Crystal, Space group, Case, Functional, Result, experiment
ZrVSe4, Pc, -1.2% biaxial strain in the (001) plane, DFT (PBEsol), lattice constant a 6.161 Å; lattice constant b 6.245 Å; lattice constant c 6.615 Å; density 6.057 g/cm³; mean distance to the nearest neighbour 2.510 Å; shortest distance from Se to its first shell of neighbours 2.391 Å, -
W2NbTaSe8, #25, +0.8% (010) biaxial strain, rev-vdW-DF2, lattice constant a 3.400 Å; lattice constant b 12.91 Å; lattice constant c 5.899 Å; density 8.167 g/cm³; mean distance to the nearest neighbour 2.577 Å; shortest distance from Ta to its first shell of neighbours 2.580 Å, -
SiO2, #15, -, DFT (PBEsol), lattice constant a 8.933 Å; lattice constant b 4.962 Å; lattice constant c 8.864 Å; density 2.192 g/cm³; mean distance to the nearest neighbour 1.615 Å; β of the conventional cell 112.1 °, SiO2 (hexagonal): density = 2650 kg/m³ (298 K)
perovskite TiCaO3, #62, +1% (001) biaxial strain, r2SCAN meta-GGA, lattice constant a 5.516 Å; lattice constant b 7.716 Å; lattice constant c 5.334 Å; density 3.978 g/cm³; mean distance to the nearest neighbour 2.042 Å; shortest distance from Ti to its first shell of neighbours 1.962 Å, "TiCaO3 (perovskite, Pnma): a = 3.84 Å (on the paper's own axes); unstrained TiCaO3 (perovskite, Pnma): density = 4 g/cm³ (approximate)"
Ru2BiKO6, #44, uniaxial strain ε = -1.5% along [001], r2SCAN meta-GGA, lattice constant a 5.611 Å; lattice constant b 7.758 Å; lattice constant c 5.549 Å; density 7.510 g/cm³; mean distance to the nearest neighbour 2.070 Å; shortest distance from K to its first shell of neighbours 2.475 Å, -
monoclinic ZrO2, -, -, DFT (PBE), lattice constant a 5.192 Å; lattice constant b 5.245 Å; lattice constant c 5.380 Å; density 5.668 g/cm³; mean distance to the nearest neighbour 2.095 Å; β of the conventional cell 99.66 °, "a = 5.151, b = 5.212, c = 5.317 Å (high-resolution neutron powder diffraction, on the paper's own axes), density = 5.89 g/cm³ (baddeleyite, specific gravity)"
3R-WS2, -, at 0.5 GPa, PBE+D3(BJ), lattice constant a 3.152 Å; lattice constant c 17.97 Å; density 7.987 g/cm³; mean distance to the nearest neighbour 2.406 Å; shortest distance from W to its first shell of neighbours 2.406 Å; longest distance from W to its first shell of neighbours 2.407 Å, "WS2 (3R, R3m) at ambient pressure: a = 3.149, c = 18.434 Å, density = 7.73 g/cm³"
W3TaS6Te2, #187, +3% (0001) biaxial strain, PBE+D3(BJ), lattice constant a 3.360 Å; lattice constant c 24.78 Å; density 8.090 g/cm³; mean distance to the nearest neighbour 2.525 Å; shortest distance from S to its first shell of neighbours 2.456 Å; longest distance from S to its first shell of neighbours 2.482 Å, -
rhombohedral AlLaO3, -, -, DFT (PBE), lattice constant a 5.411 Å; lattice constant c 13.19 Å; density 6.373 g/cm³; mean distance to the nearest neighbour 2.036 Å; shortest distance from Al to another atom 1.922 Å, "a = 3.791 Å (rhombohedral perovskite, pseudocubic cell), density = 6.51 g/cm³ (pseudocubic perovskite, single crystal, 298 K)"
MgCaB8, #31, -0.5% (001) biaxial strain, DFT (PBE), lattice constant a 4.370 Å; lattice constant b 5.388 Å; lattice constant c 7.944 Å; density 2.679 g/cm³; mean distance to the nearest neighbour 1.871 Å; shortest distance from B to its first shell of neighbours 1.678 Å, -
InLi, #221, -, DFT (PBEsol), lattice constant a 3.339 Å; density 5.429 g/cm³; mean distance to the nearest neighbour 2.892 Å, "InLi (Fd-3m): density = 5.158 g/cm³ (single crystal, 293 K)"
AlGaMgO4, R3m, +2.4% biaxial strain in the (11-20) plane, DFT (PBEsol), lattice constant a 3.185 Å; lattice constant c 25.93 Å; density 4.147 g/cm³; mean distance to the nearest neighbour 1.933 Å; shortest distance from O to its first shell of neighbours 1.817 Å; longest distance from O to its first shell of neighbours 2.151 Å, -